Calculated properties

TlSe-type TlInTe2 (I4/mcm), (101) surface, 10.8 Å film by hybrid DFT (HSE06) => ionization potential 4.96 eV
tetragonal ordered AgFeRh4Al0.5Ga1.5 (#139) by hybrid DFT (HSE06) (remark: doubtful: it includes the strain energy of another functional's geometry) => formation energy -0.62 eV per atom
Y3PTe2 (P-3m1), (10-10) surface, 14.3 Å film by hybrid DFT (HSE06) (remark: doubtful: it includes the strain energy of another functional's geometry) => surface energy 1.05 J/m²
rhombohedral ordered InAs0.2Sb0.8 (#166), (11-20) face, slab thickness = 6.3 Å by DFT (PBEsol) (remark: doubtful) => density of states within about 0.2 eV of the Fermi level 0.408 states/eV per atom
orthorhombic Sc3RhCo2Ge3 (#38), (010) face, slab thickness = 5.5 Å by DFT (PBEsol) => density of states within about 0.2 eV of the Fermi level 0.928 states/eV per atom, spin polarisation near the Fermi level -1.78 %, largest spin moment on one atom 0.672 μB
HgI2, neutral Hg vacancy in a sheet, 24-atom cell, Hg-rich by DFT (r2SCAN) => formation energy 1.62 eV
tetragonal Ti2TaNi2Al5 (#127) by hybrid DFT (HSE06) (remark: doubtful: it includes the strain energy of another functional's geometry) => formation energy -0.46 eV per atom
tetragonal CuGa2Te4 (#121) by DFT (r2SCAN) => formation energy -0.31 eV per atom
zircon-type yttrium orthovanadate by PET-MAD-S 1.6 (machine-learned potential) => volume 13.3 Å³ per atom [expt.: volume = 13.28 Å³/atom (diffraction)]
orthorhombic magnesium selenide (MgSe) (#59), point defect Ag_{Mg} (site 2 of 2), substituted fraction x = 1/24 by optB86b-vdW => net spin moment of the cell 1.001 μB, largest spin moment on one atom 0.182 μB
HfTi3C2N2 (R3m) by DFT (PBEsol) => formation energy -1.42 eV per atom
trigonal Hf2NiCu3Al2 (#156), (11-20) face, slab thickness = 8.3 Å by r²SCAN+rVV10 => density of states within about 0.2 eV of the Fermi level 0.669 states/eV per atom
tetragonal Sc5Ir4Ga (#123), (110) face, slab thickness = 9.1 Å by DFT (PBEsol) => work function 4.08 eV
tetragonal Fe4Pt3Ni (#123), (110) face, slab thickness = 5.6 Å by HSEsol => work function 4.90 eV
CaIrO3-type magnesium metasilicate by HISS => theoretical widest gap near the Fermi level 8.435 eV, theoretical gap between filled and empty levels 8.435 eV [expt.: MgSiO3 (enstatite, Pbca): band gap = 8.8 eV (300 K, normal-incidence specular reflectance)]
NiSnSb (R-3m), (0001) surface, 7.0 Å film by MACE-MPA-0 (machine-learned potential) => surface energy 0.34 J/m²